DFT results

Cd2Mg2S3Te (P3m1) by MACE-MPA-0 (machine-learned potential) → atomic volume 27 Å3/atom
Cd2MnO4 (I41/acd) by PBE+U → atomic volume 12 Å3/atom
PdNiAg2Sn4 (P-3m1) by SevenNet-l3i5 (machine-learned potential) → atomic volume 22 Å3/atom
hexagonal InGaO3 (P63/mmc), external pressure of 3 GPa by PBEsol → atomic volume 11 Å3/atom [measured: InGaO3 (P63/mmc) at ambient pressure: volume = 11.42 Å³/atom (diffraction)]
Eu3FeO (Pm-3m) by PBE → atomic volume 24 Å3/atom
TaNb3N4 (Pm), uniaxially strained by +0.5% along [010] by PBE → atomic volume 13 Å3/atom
MnCoPd3Ni3 (P-4m2) by PBE → atomic volume 13 Å3/atom
LiLaP2O7 (I-4m2) by LDA → atomic volume 10 Å3/atom
Mg4Zn3O7 (R-3m), R-3m order with 14% unlike pairs by PBE → atomic volume 10 Å3/atom
MgCd2ZnTe4 (Pmmm), at 3 GPa by PBE → atomic volume 26 Å3/atom
argutite (GeO2), uniaxially strained by +2% along [001] by PBE → atomic volume 10 Å3/atom [measured: unstrained GeO2 (P42/mnm): volume = 9.26 Å³/atom (diffraction)]
AgInSe2 (P3m1) by PET-OMat-S (machine-learned potential) → atomic volume 29 Å3/atom [measured: AgInSe2 (I-42d): volume = 27.00 Å³/atom (diffraction)]
InGaAlP3 (Imm2), -1% equibiaxial strain in (001) by PBE+D3(BJ) → atomic volume 22 Å3/atom
TiTaN2 (P4/mmm) by SevenNet-l3i5 (machine-learned potential) → atomic volume 10 Å3/atom
Pb3HfSn2O9 (Cmmm) by PBEsol → atomic volume 14 Å3/atom
CrFe2Co2Ni7 (P-4m2) by vdW-DF-cx → atomic volume 11 Å3/atom